First-principles data

At the PBE level, B1 AlN shows a length of lattice vector a of 4.069 Å. In the lab, it shows a = 4.05 Å (rock-salt).
At the PET-OMat-S (machine-learned potential) level, zinc-blende ZnSe (space group F-43m) shows a mean atomic volume of 23.6 Å^3/atom. Experimentally, it has a volume of 22.55 Å³/atom (diffraction).
At the PBE+D3(BJ) level, an isolated sheet of Sb$_2$Se$_3$ (space group Pnma) (2L) shows an energy of cleavage of 0.56 J m-2.
At the PBE0@PBE level, a sheet of PbSnO2 shows a computed E$_g$ of 4.06 eV.
At the PBEsol level, the (100) facet of WGeSn (space group C2/m) (17.3 Å slab) shows a computed E$_g$ of 0.00 eV.
At the PW91 level, the (001) surface of WGe2 (space group I4/mmm) (4.1 Å film) shows an electron work function of 4.55 eV.
According to LDA, Sn$_2$CdCaO$_6$ (space group R3) has a directional harmonic mean hole mass ⟨1/m$_h$*⟩⁻¹ of 2.326 m0.
At the PBE level, the (010) facet of Ga$_2$InAl$_2$P$_3$As$_2$ (space group Cm) (6.0 Å slab) shows a mean nearest-neighbor separation of 2.409 Å, a slab thickness between the outermost nuclei of 4.799 Å and a smallest interatomic separation of 2.343 Å.
At the PBE level, the (11-20) surface of InGa4As5 (space group R3m) (4.1 Å film) shows a surface energy σ of 0.39 J m-2.
According to HSE06, the (0001) facet of hexagonal BiNa$_3$ (space group P6$_3$/mmc) (9.6 Å slab) has a computed E$_g$ of 0.53 eV. Measurements on BiNa3 (monolayer (single triple layer), (001) oriented, P63/mmc) find a band gap of 0.44 eV (monolayer, film, 5 K, scanning tunnelling spectroscopy).
At the PBEsol level, the (11$\bar{2}$0) facet of CuPt-ordered Ga$_2$AsSb (space group R3m) (4.2 Å slab) shows an ionization potential (IP) of 5.03 eV.
At the PBE+D3(BJ) level, the point defect Sn$_{In}$ (next to 1 P and 3 Sb) in In$_3$PSb$_2$ (space group P3m1) (1 of 12 replaced) shows a substitution energy E$_{sub}$ of 0.49 eV.
At the PBEsol level, the (100) facet of NiFeYSi$_2$ (space group I$\bar{4}$m2) (7.7 Å slab) (remark: doubtful) shows a surface energy σ of 2.29 J m-2.
According to PBE, the (10-10) surface of hexagonal Pd2Ge (space group P-62m) (5.8 Å film) (remark: doubtful: it includes the strain energy of another functional's geometry) has a surface energy σ of 1.26 J m-2.
According to PBE+D3(BJ), an isolated sheet of Sb$_4$Se$_3$Te$_3$ (space group C2/m) (2L) has a computed min. direct gap of 0.351 eV.
At the MACE-MPA-0 (machine-learned potential) level, the (11$\bar{2}$0) facet of SnSi$_2$Ge$_3$ (space group P3m1) (6.1 Å slab, dangling bonds saturated with H) shows an excess energy per unit surface area vs. the bulk and free H$_2$ molecules of 0.193 J m-2.
At the PBE0@PBE level, the point defect Ga$_{Bi}$ (site 2 of 4) in a sheet of Bi$_4$SSe$_5$ (1 of 8 replaced) shows an electron affinity (EA) of 4.37 eV.
According to PBE, a thin (100)-oriented layer of ZrO$_2$ (≈9 Å thick, Zr → Hf substitution at the outermost Zr sites) has an ionization potential (IP) of 5.09 eV.
At the HSE06 level, Na2Ag2Sb4Se7S (space group Cm) shows a computed E$_g$ of 0.42 eV.
According to PBE, the point defect Sb$_{Sn}$ (site 8 of 10) in Sn$_5$Ge (space group P1) (1 of 20 replaced) has an average DOS within approximately ±0.4 eV of the Fermi level of 0.147 states/eV per atom.
At the PBE level, the point defect V$_{Te}^{0}$ in NaCl-type SrTe (32-site supercell) shows a computed widest DOS gap near the Fermi level E$_F$ of 1.491 eV and a computed HOMO-LUMO gap of 0.209 eV. Measurements on undoped SrTe (Fm-3m) find a smallest direct gap of 3.6 eV (optical spectroscopy).
According to PBE+D3(BJ), an isolated sheet of 3R-NbSe$_2$ (space group R3m) (4L) has a mean nearest-neighbor separation of 2.592 Å, a geometric thickness (center to center of the outermost atoms) of 22.08 Å and a mean spacing of neighbouring layers of 6.233 Å.
At the optB88-vdW level, Ni$_2$Pd$_4$Ge$_3$ (space group Amm2) shows a computed E$_g$ of 0.00 eV.
At the HSE06@PBE level, the (100) facet of Pb$_2$SSe (space group P4/nmm) (6.4 Å slab) shows an electron affinity (EA) of 3.78 eV.
According to r2SCAN, the (110) facet of Ru$_2$TaTi (space group P4/mmm) (8.7 Å slab) has an average DOS within approximately ±0.2 eV of the Fermi level of 0.612 states/eV per atom.
At the PBE level, NbZr$_3$B$_8$ (space group P6/mmm) shows a formation enthalpy of -0.95 eV atom⁻¹.
At the PBE level, a (11-20) film of Sc2Al (about 7 Å thick, with Mg for the outermost Sc) shows an average DOS within approximately ±0.2 eV of the Fermi level of 1.147 states/eV per atom.
At the r2SCAN+D3(BJ)-ATM level, the point defect N$_{O}$ (3-fold site) in wolframite-type WZnO$_4$ (12.5% N substitution) shows a net spin magnetisation per cell of 1 μB and a largest single-site spin moment (m$_{max}$) of 0.628 μB.
According to PBEsol, the point defect As$_{Se}$ in Th$_2$N$_2$Se (space group I4/mmm) (1 of 5 replaced) has a substitution energy E$_{sub}$ of 2.40 eV.
At the r2SCAN level, Rb4B4Se5S7 (space group P1) shows a conduction-band effective mass of 1.30 m0.
At the r2SCAN level, NiPtIr$_2$Si$_4$ (space group Pm) shows an average DOS within approximately ±0.4 eV of the Fermi level of 0.219 states/eV per atom.
At the PW91 level, PbCa$_2$BaO (space group P4/mmm) (remark: doubtful: it includes the strain energy of another functional's geometry) shows an energy of mixing ΔE$_{mix}$ (reference states: Ba$_3$PbO and Ca$_3$PbO, both in space group Pm$\bar{3}$m) of 93.03 meV per atom.